With r2SCAN, we obtain for Ni$_{5}$CuGa$_{2}$Al$_{2}$ in R$\bar{3}$m, No. 166 a heat of formation of -0.43 eV per atom.
With r2SCAN, we obtain for TaWReRu in F$\bar{4}$3m, No. 216 a heat of formation of -0.09 eV per atom.
Calculations on (NO$_{2}$)CoNF$_{4}$ in P2/m, No. 10 with r2SCAN+U+rVV10 yield a heat of formation of -1.19 eV per atom.
With r2SCAN, we obtain for CaAgAuAl$_{2}$ in P4/nmm, No. 129 a heat of formation of -0.50 eV per atom.
Calculations on Gd2Co6Ni11 in R-3m with PBE yield a heat of formation of -0.12 eV per atom.
With r2SCAN, we obtain for Y$_{2}$ScTl$_{3}$ in P$\bar{3}$m1, No. 164 a heat of formation of -0.41 eV per atom.
With r2SCAN+U, we obtain for Na$_{2}$FeTeO$_{6}$ in R3, No. 146 a heat of formation of -1.54 eV per atom.
With r2SCAN, we obtain for FeBe$_{3}$ in R$\bar{3}$m, No. 166 a heat of formation of -0.13 eV per atom.
Calculations on LiCa$_{2}$IO$_{6}$ in R$\bar{3}$, No. 148 with PBE yield a heat of formation of -1.79 eV per atom.
With r2SCAN+rVV10, we obtain for NbReO$_{6}$ in P$\bar{1}$, No. 2 a heat of formation of -2.17 eV per atom.
Calculations on Ga$_{2}$Te$_{2}$Se in Cc, No. 9 with PBE yield a heat of formation of -0.39 eV per atom.
With r2SCAN, we obtain for barium digermanide (BaGe$_{2}$) in Cmmm, No. 65 a heat of formation of -0.57 eV per atom.
Calculations on Ta5AlGe2 in I4/mcm with PBE yield a heat of formation of -0.33 eV per atom.
With r2SCAN, we obtain for Ta5Co2B12 in Immm a heat of formation of -0.61 eV per atom.
Calculations on InAlTeO$_{6}$ in P312, No. 149 with r2SCAN yield a heat of formation of -1.97 eV per atom.
Calculations on CuScS2 in R-3m with r2SCAN+rVV10 yield a heat of formation of -1.39 eV per atom.
With PBE, we obtain for YbAuSn in P-62m a heat of formation of -0.71 eV per atom.
Calculations on BaNiSi$_{2}$O$_{6}$ in I4/mmm, No. 139 with r2SCAN+rVV10 yield a heat of formation of -2.77 eV per atom.
Calculations on PdSbO$_{4}$ in Cmmm, No. 65 with r2SCAN yield a heat of formation of -1.02 eV per atom.
Calculations on BeCN$_{2}$ in Cm, No. 8 with r2SCAN+rVV10 yield a heat of formation of -0.53 eV per atom.
With r2SCAN+U, we obtain for Co$_{5}$F$_{14}$ in P$\bar{1}$, No. 2 a heat of formation of -2.11 eV per atom.
With PBEsol, we obtain for KIr2Ge2 in I4/mmm a heat of formation of -0.28 eV per atom.
Calculations on Sr$_{2}$MnCrO$_{6}$ in Fm$\bar{3}$m, No. 225 with r2SCAN+U yield a heat of formation of -2.57 eV per atom.
Calculations on cubic K2SnBr6 in Fm-3m with rev-vdW-DF2 yield a heat of formation of -1.19 eV per atom. Measurements on K2SnBr6 (P21/c) find a formation enthalpy of -1214 kJ/mol (at 298 K, by solution calorimetry).
Calculations on half-Heusler copper manganese antimonide with r2SCAN+rVV10 yield a heat of formation of -0.12 eV per atom.
With r2SCAN, we obtain for Gd7Pd3 in P63mc a heat of formation of -0.54 eV per atom.
Calculations on U$_{3}$TiSb$_{5}$ in P6$_{3}$/mcm, No. 193 with r2SCAN yield a heat of formation of -0.69 eV per atom.
Calculations on zinc-blende CdS in F-43m with r2SCAN+rVV10 yield a heat of formation of -0.78 eV per atom. Experiment gives it a formation enthalpy of -148 kJ/mol (give or take 0.022, at 298 K, by oxide melt solution calorimetry).
Calculations on Sr$_{2}$NbO$_{3}$N in Cmcm, No. 63 with r2SCAN+rVV10 yield a heat of formation of -2.76 eV per atom.
Calculations on Ca$_{2}$VO$_{4}$ in P4$_{2}$/ncm, No. 138 with HSE06 yield a heat of formation of -2.93 eV per atom.
With r2SCAN+rVV10, we obtain for CsAg(NO$_{3}$)$_{2}$ in C2/m, No. 12 a heat of formation of -0.74 eV per atom.
With HSE06, we obtain for SrZn$_{2}$As$_{2}$ in P$\bar{3}$m1, No. 164 a heat of formation of -0.79 eV per atom.